DFT results

Task: estimate the an optimally tuned hybrid with spin-orbit coupling result for chalcopyrite AgGaTe2.
Answer: calculated energy gap 1.14 eV
When AgGaTe2 (I-42d) is measured, the band gap is 1.36 eV.

Task: estimate the r²SCAN result for TmMoO4 (space group C2/c, No. 15) (remark: 4f levels left out).
Answer: calculated energy gap 0.15 eV

Q: What does r2SCAN+rVV10 give for Mg4Te3Se (space group P-4m2)?
A: The calculated energy gap is 2.74 eV.

Q: What does DD-r2SCANH with spin-orbit coupling give for aurivilliusite (Hg2OI)?
A: The calculated energy gap is 1.80 eV.

Q: What does HSE06 give for Ga2V4O9 (space group P-3c1)?
A: The calculated energy gap is 2.34 eV.

Task: estimate the HSE06+D3 result for Sm2O2Te (space group I4/mmm, No. 139) (remark: 4f levels left out).
Answer: calculated energy gap 2.15 eV

Q: What does HSE06 give for SmBi3O4Cl4 (space group Pmm2, No. 25) (remark: 4f levels left out)?
A: The calculated energy gap is 3.73 eV.

Task: estimate the HSE06 result for Ba3H5I (space group R3m, No. 160).
Answer: calculated energy gap 1.68 eV